DFT results

PBE run on Ga2Ni3Er in P-62m finished: average volume per atom = 14.9 Å^3/atom
PW91 run on MnCo2 in P-3m1, at 7.5 GPa finished: average volume per atom = 10.2 Å^3/atom
PET-OMAD-S (machine-learned potential) run on tetragonal silver gallium sulfide finished: average volume per atom = 21.0 Å^3/atom [experiment: volume 21.15 Å³/atom (diffraction)]
r²SCAN run on SrNbO3 in I4/mcm, at 2.5 GPa finished: average volume per atom = 12.9 Å^3/atom [experiment: SrNbO3 (Pnma) at ambient pressure: volume 13.07 Å³/atom (diffraction)]